Simulation summary

When a (010) slab of orthorhombic WGeSi (Cmmm) (4.0 Å film) is calculated with PBE, the density of states N(E) averaged over approximately EF ± 0.2 eV is 1.020 states/eV per atom. When the (110) surface of zinc-blende GaSb (F-43m) (13.2 Å film) is calculated with rev-vdW-DF2, the theoretical direct band gap is 0.478 eV. As measured, bulk GaSb (zinc blende, F-43m) has a band gap of 0.72 eV (300 K, optical absorption). We ran PET-MAD-S 1.6 (machine-learned potential) on monoclinic Ti3IrSi4 (Pm) and found that its polycrystalline shear modulus in the Voigt-Reuss-Hill approximation is 75.24 GPa, its aggregate Young's modulus Y (VRH) is 192.6 GPa and its Hill-averaged Poisson ratio is 0.280. When B20 CoSi is calculated with WC, the theoretical E_gap is 0.0 eV.